With GGA-PBEsol, we obtain for Ba2CaB2O6 in C2/m a V/N of 13.6 Å^3/atom. Measurements on it find a volume of 13.76 Å³/atom (diffraction). Calculations on GeSi3O8 in C2/m (+2.4% biaxial strain in the (001) plane) with rigid-ion Morse (force field) yield a V/N of 8.9 Å^3/atom. Calculations on PdMg2Zn in P4/mmm with MACE-MPA-0 (machine-learned potential) yield a V/N of 16.7 Å^3/atom. Calculations on MgRuP2 in R3m with GGA-PBE yield a V/N of 20.8 Å^3/atom.